Calculated properties

* O4ScTa (No. 216): DFT-HSE06 calculated band gap 6.30 eV
* ordered Cs0.75Rb0.25Si (No. 9), without spin polarization: DFT-r2SCAN calculated band gap 1.74 eV
* CHf2N4 (No. 12): r²SCAN+rVV10 calculated band gap 2.24 eV
* α-cristobalite SiO2 (P41212): r²SCAN0 calculated band gap 8.65 eV [expt.: SiO2 (phase not stated): band gap 9.0 eV (300 K)]
* Bi2Te3 (No. 164): DFT-HSE06 calculated band gap 1.03 eV [expt.: Bi2Te3 (rhombohedral, R-3m): band gap 0.14 eV]
* LiAcGeO4 (I-4): DFT-r2SCAN calculated band gap 4.86 eV
* α-TiNBr (Pmmn): DFT-HSE06 calculated band gap 1.60 eV
* F12Li2Mn3 (No. 35): r²SCAN+U calculated band gap 0.94 eV
* LiAlS2 (Pmc21): r²SCANh calculated band gap 4.51 eV
* Mn2Se2O7 (C2): DFT-HSE06 calculated band gap 3.06 eV
* BaGe2As2 (P42mc): DFT-HSE06 calculated band gap 0.71 eV
* Cs4F12Mn3 (No. 10): r²SCAN+U calculated band gap 1.43 eV
* Cu3O8Rh4 (No. 166): DFT-r2SCAN calculated band gap 0.00 eV
* hexagonal BiK3 (No. 194): DFT-HSE06 calculated band gap 0.49 eV
* vacancy-ordered double perovskite Br6Cs2Ti: DFT-HSE06 calculated band gap 2.76 eV [expt.: optical gap 1.81 eV (vacancy-ordered double perovskite, cubic, powder, optical absorption)]
* SrGe(AsO4)2 (C2/m): DFT-HSE06 calculated band gap 4.99 eV
* KSnO2F (P4/mmm): DFT-HSE06 calculated band gap 1.54 eV
* MgIn2Te4 (I-4): DD-RSH-CAM with spin-orbit coupling calculated band gap 2.03 eV
* Sr(OH)2·2H2O (No. 8): r²SCAN+rVV10 calculated band gap 4.39 eV
* CdZnTe2 (R3m): DFT-HSE06 calculated band gap 1.61 eV
* Mg3N4SrTi (No. 8): DFT-HSE06 calculated band gap 3.38 eV
* KPPt3 (No. 129): DFT-r2SCAN calculated band gap 0.00 eV
* BaO7Te2 (No. 74): DFT-PBE calculated band gap 0.81 eV
* Na6Ni3Sn7O20 (P-1): r²SCANh calculated band gap 3.37 eV